orthorhombic intermetallic Fe2Co2PtNi7 (#25) | DFT-PBE | density of states within about 0.4 eV of the Fermi energy: 1.054 states/eV per atom | spin polarisation of the electronic states near the Fermi level: -56.75 % | largest atomic spin magnetic moment: 2.813 Bohr magnetons
ZrMoN2 (P-3m1), P-3m1 order with 25% unlike pairs | PET-OMAD-S (machine-learned potential) | average volume per atom: 10.8 A^3/atom
T2-V5B2Si, +3% uniaxial deformation along [110] | LAK | density of states within about 0.4 eV of the Fermi energy: 0.416 states/eV per atom
rhombohedral cadmium manganese telluride (Cd3Mn2Te5) (#166), ferromagnetic | DFT-r2SCAN | density of states within about 0.4 eV of the Fermi energy: 0.230 states/eV per atom | spin polarisation of the electronic states near the Fermi level: 55.50 % | largest atomic spin magnetic moment: 4.386 Bohr magnetons
TiCrCo2Sb2 (R3m), +1% uniaxial strain along [11-20] | vdW-DF | density of states within about 0.2 eV of the Fermi energy: 0.518 states/eV per atom | spin polarisation of the electronic states near the Fermi level: 99.77 % | largest atomic spin magnetic moment: 2.469 Bohr magnetons
tetragonal zirconium titanium molybdenum nitride (Zr2TiMoN4) (#119), +2% (001) biaxial strain, out-of-plane dimension fixed | DFT-r2SCAN | mean nearest-neighbour distance: 2.183 Å | minimum first-shell distance around Mo: 2.216 Å | longest Mo–neighbour distance in the first coordination sphere: 2.276 Å
rhombohedral scandium gallium oxide (Sc3GaO6) (#146), +1.5% (11-20) biaxial strain | PBEsol0 | theoretical min. direct gap: 6.886 eV
rock-salt SnTe (Fm-3m), +2% biaxial strain in the (001) plane | DFT-PBEsol | theoretical E_gap: 0.00 eV; vs measured: unstrained SnTe (rock salt, Fm-3m): band gap 0.18 eV